At the r²SCAN+rVV10 level, Nb6InSn in No. 200 (+2% uniaxial strain along [001]) shows a density of states within about 0.2 eV of the Fermi energy of 1.310 states/eV per atom, a strain energy of 1.839 meV atom⁻¹ and an axial stress under uniaxial loading (tensile positive) of 2.335 GPa.
According to AK13, Cu2MgSiS4 in No. 121 has an average ε_∞ of 5.382 and a directionally averaged long-wavelength refractive index of 2.320.
According to PET-OMAD-S (machine-learned potential), Li2O in Fm-3m has a volume per atom of 8 Å³ per atom. As measured, it has a volume of 8.22 Å³/atom (diffraction).
According to HSE06 hybrid DFT, VIr2Zn in No. 123 (at 8 GPa) (remark: without LO-TO splitting) has a maximum zone-center phonon frequency (no LO-TO splitting) of 318 cm^-1.